Computed values

HfTaGaC (No. 164), -0.5% biaxial strain in the (11-20) plane by GGA-PBEsol => D(E) averaged from about 0.2 eV below to about 0.2 eV above E_F 0.279 states/eV per atom, elastic strain energy 0.862 meV atom⁻¹, ⟨σ_∥⟩ (tension positive) -1.847 GPa
Ta2NbIr (No. 225) by SevenNet-0 (machine-learned potential) => enthalpy of formation -0.4 eV atom⁻¹
Al3GaP2As2 (No. 38), +1.6% uniaxial strain along [100], other dimensions held by r²SCAN => static relative permittivity 11
hcp Al, +0.8% uniaxial strain along [0001] by GGA-PBEsol => average volume per atom 16 A^3/atom; vs experiment: unstrained Al (Fm-3m): volume 16.41 Å³/atom (diffraction)
CdHg3Te4 (No. 121), at 2 GPa by GGA-PBEsol => average volume per atom 33 A^3/atom
NbMoS2Se2 (P-6m2) by DFT-LDA => D(E) averaged from about 0.2 eV below to about 0.2 eV above E_F 0.547 states/eV per atom
Mg2ScWS3O3 (P1) by WC => average volume per atom 16 A^3/atom
InScN2 (No. 122) by PET-MAD-S 1.6+D3(BJ) (machine-learned potential) => enthalpy of formation -1.0 eV atom⁻¹
LiMgTlO3 (No. 44) by rSCAN => hole effective mass (harmonic mean over directions) 1.854 m0
HfRuCuSi2 (I-4m2), +1.5% biaxial strain in the (001) plane by MACE-MPA-0 (machine-learned potential) => wavenumber of the lowest-lying optical phonon at the Brillouin zone centre (negative if imaginary) 82.23 1/cm
CoPdSi4 (No. 166) by GGA-PBEsol (remark: without LO-TO splitting) => ω_max(Γ) 365 1/cm
ZnAl2SiP4 (No. 121), on the lattice of ZnGa2SiP4 by r²SCAN => theoretical min. direct gap 1.737 eV